Crystal	Symmetry	Case	observed	Theory	Remark	Result
orthorhombic Ca24Mg7O32Pt	Fmmm, #69	-	-	PBE0	-	density 3.73 g/cm³; energy above competing phases 102 meV/atom
orthorhombic LiN3Si2	Cmc2_1, #36	-	-	DFT-HSE06	-	computed least direct gap 6.97 eV
trigonal B16C9N13	P-3, #147	-	-	DFT-r2SCAN	-	formation energy -0.9 eV per atom
tetragonal Ga2GeN4Zn	I-42m, #121	-	Ga2GeN4Zn (alloy, P63mc): band gap 3.02 eV	DD-RSH-CAM	-	computed band gap by DD-RSH-CAM 3.44 eV
triclinic Bi2HgO4	P-1, #2	-	-	r2SCAN+rVV10	-	formation energy -1.1 eV per atom
triclinic Au14In3LiZn10	P1, #1	-	-	DFT-r2SCAN	-	shear modulus 24 GPa; Young's modulus 68 GPa
Cs8PdI6	P4/mmm	(102) surface	-	r2SCAN+rVV10	-	surface energy 0.2 J/m²
Ni11CuB12	Cm	(100) surface, no spin	-	DFT-r2SCAN	-	surface energy 1.7 J/m²
tetragonal AlCuPo2	I-42d, #122	-	-	r2SCAN+rVV10	-	density 7.01 g/cm³; energy above competing phases 90 meV/atom; cohesive energy 3.29 eV/atom
triclinic Al3NiO16V4	P-1, #2	-	-	r2SCAN+U	-	density 3.82 g/cm³; energy above competing phases 47 meV/atom
orthorhombic CuNi5Pt5Ru	Pmmm, #47	-	-	DFT-r2SCAN	-	net magnetic moment 0.7 μB per atom
tetragonal HfO5Sr3(110) surface	P4/mbm, #127	-	-	r2SCAN+rVV10	-	surface energy 1.2 J/m²
Cr2Ti2O7	P-1	-	-	r2SCAN+U	-	energy of the cheapest swap of two unlike atoms -0.06 eV
orthorhombic BeGeMgO4	Pnma, #62	-	-	r2SCANh	-	volume 9 Å³ per atom
W2Te2SeS	P-1	-	-	DFT-HSE06	-	computed band gap 0.0 eV
orthorhombic As25BaS10Sc35	Pmm2, #25	-	-	DFT-r2SCAN	-	density 4.51 g/cm³; energy above competing phases 29 meV/atom
monoclinic CdGeIn3N5	P2_1, #4	-	-	DFT-r2SCAN	-	formation energy -0.1 eV per atom
Cs8Mg32Sb3As21	P4/mmm	-	-	DFT-r2SCAN	-	density 3.53 g/cm³; energy above competing phases 15 meV/atom; cohesive energy 2.80 eV/atom
monoclinic Ac2MgTe6Zr(10-1) surface	P2_1/c, #14	-	-	r2SCAN+rVV10	may be polar	surface energy 0.7 J/m²
Pt12CuAu5	P31m	-	-	DFT-r2SCAN	-	shear modulus 51 GPa; Young's modulus 142 GPa
BaAgAsS3	P213	-	-	DFT-HSE06	-	computed least direct gap 3.64 eV
cubic FeGeTa	F-43m, #216	-	-	DFT-r2SCAN	-	formation energy -0.1 eV per atom
rhombohedral AsGeSi4	R-3m, #166	-	-	r2SCAN+D4	-	shear modulus 58 GPa; Young's modulus 142 GPa
HgZn2BeTe4	I-42m	-	-	an optimally tuned hybrid (PBE-based)	-	tuned share of exact exchange at short range 31.5 %; spread of the Wannier function that it's tuned on 4.15 Å²
Sr2Nb2O7	Fd-3m	-	Sr2Nb2O7 ((110) layered perovskite, Cmc21): band gap 4.1 eV	DFT-HSE06	-	computed least direct gap 2.24 eV
tetragonal AlBeF5(101) surface	P4/n, #85	-	-	DFT-r2SCAN	-	surface energy 0.8 J/m²
Ta32GaSe7	P4mm	(001) surface	-	r2SCAN+rVV10	-	surface energy 0.3 J/m²
hexagonal As2Ca3Ga2S2	P6_3/mmc, #194	-	-	DFT-HSE06	-	computed band gap 1.5 eV
monoclinic CaO9Si4	C2/m, #12	-	-	DFT-r2SCAN	-	density 2.70 g/cm³; energy above competing phases 66 meV/atom; cohesive energy 6.36 eV/atom
hexagonal GeNSc2(21-30) surface	P6_3/mmc, #194	-	-	DFT-r2SCAN	-	surface energy 1.5 J/m²
tetragonal BBe2N4P	I-42m, #121	-	-	DFT-r2SCAN	-	bulk modulus 278 GPa
orthorhombic CrRb3Se4	Pnma, #62	-	-	r2SCAN+rVV10	-	largest atomic moment 1.36 μB; magnetisation 0.04 T; lead of parallel spins over the best other order 9 meV per magnetic atom